Calculated properties

With r²SCAN, we obtain for Nb₃S₄ (space group No. 176) a bulk modulus of 94 GPa.
Calculations on Na₂MgGeO₄ (space group No. 7) with r²SCAN yield a bulk modulus of 74 GPa.
Calculations on clinopyroxene SrCoGe₂O₆ with r²SCAN+U yield a bulk modulus of 109 GPa.
Calculations on Ag2Te (space group P212121) with r²SCAN yield a bulk modulus of 51 GPa. In the lab, Ag2Te (monoclinic beta-Ag2Te, P21/c) shows a bulk modulus of 66.48 GPa (powder, 300 K, high-pressure XRD).
Calculations on Cd₂V₂O₇ (space group No. 2) with r²SCAN yield a bulk modulus of 112 GPa.
With r²SCAN, we obtain for CoRh (space group No. 123) a bulk modulus of 225 GPa.
With r²SCAN, we obtain for Pd₇AsP₂ (space group No. 139) a bulk modulus of 165 GPa.
With r²SCAN, we obtain for Zr3Pd4Ge4 (space group Immm) a bulk modulus of 160 GPa.
Calculations on Ca₂In₂Ga (space group No. 12) with r²SCAN yield a bulk modulus of 43 GPa.
Calculations on Ni₂ZnAl₂ (space group No. 127) with r²SCAN yield a bulk modulus of 146 GPa.
With r²SCAN, we obtain for TaSiSb (space group No. 129) a bulk modulus of 147 GPa.
With r²SCAN, we obtain for Ag₂HfTeO₆ (space group No. 225) a bulk modulus of 193 GPa.